DFT results

When InGa6P3As4 [R3m] is calculated with HSE, the calculated min. direct gap is 1.533 eV.
When cubic Lu$_{4}$NO$_{3}$ [Pm$\bar{3}$m] is calculated with HSE, the VRH Poisson's ratio is 0.239, the longitudinal sound velocity v$_{l}$ (polycrystalline) is 5.011 km/s, the transverse acoustic velocity v$_{T}$ in polycrystalline form is 2.936 km/s and the θ$_{D}$ from elastic constants is 412.7 K.
We ran r²SCAN on orthorhombic Zr$_{2}$Co$_{4}$MgZn [Amm2] and found that its density of states within about 0.2 eV of the Fermi energy is 0.410 states/eV per atom.
Experiment gives Xe (solid, Fm-3m) a refractive index of 1.485 (at 589 nm, 80 K). When cubic Xe [Im$\bar{3}$m] is calculated with rVV10, the threshold energy for strong absorption (10 per micrometer) is 6.559 eV, the R at 589 nm is 6.658 %, the index of refraction at 589 nm is 1.696, the extinction coefficient at 589 nm is 0.000, the index of refraction at 193 nm is 2.172 and the extinction coefficient at 193 nm is 0.138.
When rhombohedral BaVF$_{6}$ [R$\bar{3}$m] is calculated with GGA-PBEsol, the volume is 14.0 Å3/atom.
We ran r2SCAN+D3(BJ)+SOC on rhombohedral BaRh$_{2}$Sn [R$\bar{3}$m] and found that its density of states within about 0.2 eV of the Fermi energy is 0.679 states/eV per atom and its Fermi velocity averaged over the Fermi surface is 4.371 10⁵ m/s.
When orthorhombic CoIn$_{2}$ [Fddd] (under an applied pressure of 10 GPa) is calculated with HSE, the density of states within about 0.4 eV of the Fermi energy is 0.419 states/eV per atom.
We ran MACE-MPA-0 (machine-learned potential) on trigonal Zn$_{4}$Sn$_{2}$SeTe$_{5}$ [P3m1] and found that its lowest zone-centre optic mode frequency (negative when imaginary) is -35.54 1/cm.
We ran WC on HgAsSb [P4/nmm] and found that its density of states within about 0.2 eV of the Fermi energy is 0.374 states/eV per atom.
When orthorhombic Y$_{3}$In$_{3}$Si [Imm2] is calculated with mBEEF (remark: doubtful: the average over energy may be far from the value at the Fermi level itself, and can even change the other way), the density of states within about 0.2 eV of the Fermi energy is 0.719 states/eV per atom.
When cubic Fe$_{12}$Mn$_{3}$Ni [Pm$\bar{3}$m] is calculated with SOGGA, the volume is 10.7 Å3/atom.
We ran GGA-PBEsol on cubic VCu$_{3}$ [Pm$\bar{3}$m] (remark: without LO-TO splitting) and found that its highest optical phonon frequency at Γ is 259 1/cm.
In the lab, MgTiO3 (R-3) shows a highest zone-centre phonon of 714 cm⁻¹ (powder, 293 K, Raman spectroscopy). We ran SevenNet-0 (machine-learned potential) on LiNbO3-type MgTiO$_{3}$ (remark: without LO-TO splitting) and found that its highest optical phonon frequency at Γ is 749 1/cm.
We ran MS-PBEl on tetragonal BaCaMnO$_{4}$ [I4mm] (remark: doubtful) and found that its electron band mass is 0.41 m₀.
We ran GGA-PBEsol on tetragonal MnS [P4$_{2}$/mnm] (under an applied pressure of 5 GPa) and found that its magnetic moment per atom is 0.00 μB/atom.
We ran HSE on triclinic Cs$_{2}$H$_{2}$SSe [P$\bar{1}$] and found that its calculated band-gap energy is 3.91 eV.
We ran DD-RSH-CAM on CdB2O4 [I4/m] and found that its calculated band-gap energy is 6.25 eV.
We ran PBEsol+SOC on Na2LiMnH6 [P-3m1] and found that its calculated band-gap energy is 0.00 eV.
When rock-salt CdSe (shear strain of +1.8% between the [110] and [001] directions) is calculated with rSCAN, the Fermi velocity averaged over the Fermi surface is 3.189 10⁵ m/s, the elastic strain energy is 0.731 meV per atom and the shear stress component is 0.562 GPa.
We ran r²SCAN on Cu2CoI4 [Fmm2] (+2.25% biaxial strain in the (001) plane) and found that its maximum site-projected spin moment is 2.400 μB, its elastic strain energy is 2.598 meV per atom and its average in-plane stress (tensile positive) is 0.613 GPa.
When Hf4InGa [Cmmm] is calculated with r²SCAN, the volume is 20.8 Å3/atom.
When orthorhombic HfTi$_{2}$Cu$_{4}$Si$_{4}$ [Imm2] (+1% biaxial strain in (010), no Poisson relaxation) is calculated with GGA-PBEsol, the density of states within about 0.4 eV of the Fermi energy is 0.516 states/eV per atom, the elastic strain energy is 2.538 meV per atom and the average in-plane stress (tensile positive) is 3.688 GPa.
Measurements on GeO2 (amorphous) find a Poisson's ratio of 0.21 and a longitudinal speed of sound of 3.61 km/s (290 K). Measurements on GeO2 (rutile, P42/mnm) find a transverse speed of sound of 4.9 km/s (298 K). Measurements on GeO2 (tetragonal, P42/mnm) find a Debye temperature of 870 K. We ran PET-OMat-S (machine-learned potential) on alpha-cristobalite GeO$_{2}$ and found that its elastic stiffness constant C$_{44}$ is 42.73 GPa, its VRH Poisson's ratio is 0.055, its longitudinal sound velocity v$_{l}$ (polycrystalline) is 3.706 km/s, its transverse acoustic velocity v$_{T}$ in polycrystalline form is 2.544 km/s and its θ$_{D}$ from elastic constants is 329.1 K.
When monoclinic BaSb$_{3}$ [P2$_{1}$/c] is calculated with HSE (remark: doubtful: it includes the strain energy of another functional's geometry), the E$_{f}$ is -0.57 eV per atom.